First-principles data

Within DFT (r2SCAN), Ti₃PdSi₄ (space group Pm, monoclinic) (-2% (001) biaxial strain) is found to have a computed band gap of 0.0 eV. Within DFT (PBE), hexagonal YH₃O₃ is found to have a mean electron effective mass of 0.55 electron masses. Within MEAM (force field), 21R-SiC (-1% [0001] uniaxial strain) is found to have an energy relative to the unstrained cell of 1.522 meV/atom and a uniaxial stress, positive in tension of -4.709 GPa. Within DFT (PBEsol), MnAlF₅ (space group Cmcm, orthorhombic) (↑↓↑↓ spin stacking of (001) planes) is found to have a lattice constant a of 3.616 Å, a lattice constant b of 9.914 Å, a lattice constant c of 9.566 Å, a density of 3.427 g/cm³ and a mean distance to the nearest neighbour of 1.840 Å. Experimentally, MnAlF5 (Ama2) has a density of 3.52 g/cm³ (pycnometry). Experimentally, MnAlF5 (Cmcm) has a = 3.584, b = 9.854, c = 9.537 Å (diffraction, on the paper's own axes). CSi₉ (space group I4̄, tetragonal) was studied in SevenNet-l3i5 (machine-learned potential), where its volume equals 18 Å³ per atom. Within MACE-MPA-0 (machine-learned potential), Hf₂Zr₂C₃N (space group R3m, rhombohedral) (+2% [0001] uniaxial strain) is found to have a volume of 13 Å³ per atom. delafossite CuTaN₂ (space group R3̄m, rhombohedral) was studied in DFT (PBE) (remark: doubtful), where its mean electron effective mass equals 0.34 electron masses. Li₅BiO (space group F4̄3m, cubic) (under 8 GPa) was studied in r2SCAN+D4, where its mean electron effective mass equals 0.15 electron masses. Within DFT (PBE), HfO₂ (space group Pca2₁, orthorhombic) (-1% (001) biaxial strain) is found to have a volume of 11 Å³ per atom. When unstrained HfO2 (P21/c) is measured, the volume is 11.53 Å³/atom (diffraction). Within PET-OMAD-S (machine-learned potential), Na₂La₂Ti₃O₁₀ (space group I4/mmm, tetragonal) is found to have a volume of 12 Å³ per atom. As measured, it has a volume of 12.36 Å³/atom (diffraction). Zr₆Al₂CO (space group C2/m, monoclinic) (-1.2% (001) biaxial strain) was studied in DFT (LDA), where its density of states within about 0.2 eV of the Fermi level equals 0.638 states/eV per atom, its energy relative to the unstrained cell equals 4.322 meV/atom and its mean in-plane stress, positive in tension equals -3.507 GPa. Within RPBE, a sheet of BiSbSe₃ is found to have a computed smallest direct gap of 1.138 eV. Within DFT (PBE), WMo₂ (space group Fmmm, orthorhombic) (under biaxial strain of +2% in the (100) plane, other dimensions fixed) is found to have a density of states within about 0.2 eV of the Fermi level of 0.570 states/eV per atom, a mean Fermi velocity of 7.179 10⁵ m/s, an energy relative to the unstrained cell of 24.04 meV/atom and a mean in-plane stress, positive in tension of 11.92 GPa. wolframite-type ScTaO₄ (space group P2/c, monoclinic) was studied in hybrid DFT (HSE06), where its computed smallest direct gap equals 5.834 eV. Within AM05, GeSc₂SeTe₃ (space group Imm2, orthorhombic) (remark: doubtful: the gap is so narrow that the bands may be inverted) is found to have a hole mass (harmonic mean over directions) of 0.401 m_e. Within GW (G0W0@PBE), 2H-WS₂ is found to have a computed band gap of 1.5 eV. As measured, it has a band gap of 1.35 eV (2H, single crystal, 300 K, indirect, optical absorption). LaGa₃ (space group Pm3̄m, cubic) was studied in LDA+SOC, where its density of states within about 0.4 eV of the Fermi level equals 0.514 states/eV per atom. ordered Zr₀.₂₅Ti₀.₇₅O₂ (space group P2/m, monoclinic) (under biaxial strain of -3% in the (010) plane, other dimensions fixed) was studied in DFT (PBEsol), where its lowest optical phonon at the zone centre (negative if imaginary) equals 49.99 cm⁻¹, its mean electronic relative permittivity equals 7.144 and its long-wavelength refractive index (mean over directions) equals 2.673. VFe₂Sn (space group I4/mmm, tetragonal) (+1% (100) biaxial strain) was studied in DFT (PBE), where its volume equals 14 Å³ per atom. Experiment gives unstrained VFe2Sn (Fm-3m) a volume of 13.23 Å³/atom (diffraction). GaAl₂Sb₃ (space group P3m1, trigonal) was studied in PBE+D3(BJ), where its shear modulus (Hill average) equals 30.77 GPa, its Young's modulus (Hill average) equals 77.20 GPa, its elastic constant C11 equals 98.82 GPa, its elastic constant C12 equals 32.82 GPa and its elastic constant C13 equals 25.73 GPa. CdCl₂ (space group R3̄m, rhombohedral) was studied in hybrid DFT (HSE06), where its computed band gap equals 4.8 eV. When it is measured, the band gap is 6.4 eV (single crystal, near-normal-incidence reflectance). Within DFT (PBE), Ge2SSe (space group Pmmn) (remark: without LO-TO splitting) is found to have a highest zone-center phonon frequency of 247 cm⁻¹. Within SCAN, AgIn (space group P3m1) (+0.8% uniaxial strain along [0001]) is found to have a mean Fermi velocity of 9.804 10⁵ m/s, an energy relative to the unstrained cell of 0.325 meV/atom and a uniaxial stress, positive in tension of 0.461 GPa. SrSnBr4 (space group P4/nmm) (at 2 GPa) was studied in r2SCAN+rVV10, where its computed band gap equals 2.7 eV. Within DFT (PBE), Nb4AsP3 (space group C2) (-1.2% uniaxial strain along [010]) is found to have a volume of 16 Å³ per atom. SnSi₂CGe₂ (space group Imm2, orthorhombic) ([001], [100] shear strain component = +4.5%) was studied in rSCAN, where its density of states within about 0.2 eV of the Fermi level equals 0.206 states/eV per atom. ordered Mg₀.₂₅Cd₀.₇₅Se (space group Amm2, orthorhombic) (uniaxial strain ∥ [100]: +3%, transverse dimensions constant) was studied in DFT (r2SCAN), where its mean electron effective mass equals 0.12 electron masses. ordered Ge₀.₂₅Si₀.₇₅ (space group Cm, monoclinic) was studied in DFT (LDA) (remark: doubtful), where its mean electron effective mass equals 0.27 electron masses. CaLa₂S₄ (space group I4̄2d, tetragonal) (-1% (001) biaxial strain) was studied in SevenNet-0 (machine-learned potential), where its energy relative to the unstrained cell equals 1.834 meV/atom and its mean in-plane stress, positive in tension equals -1.284 GPa. A sheet of TiGePTe₂ (both in-plane lattice constants changed by +2%) was studied in PET-OMat-S (machine-learned potential), where its energy relative to the unstrained cell equals 4.909 meV/atom and its mean in-plane stress, positive in tension equals 1.573 N/m. Within DFT (PBE), Sr₃YSi₈ (space group R32, rhombohedral) is found to have a computed band gap of 0.0 eV. TaNbCN (space group R3m) (+3% biaxial strain in the (11-20) plane) was studied in PET-OMat-S (machine-learned potential), where its energy relative to the unstrained cell equals 31.03 meV/atom and its mean in-plane stress, positive in tension equals 13.92 GPa.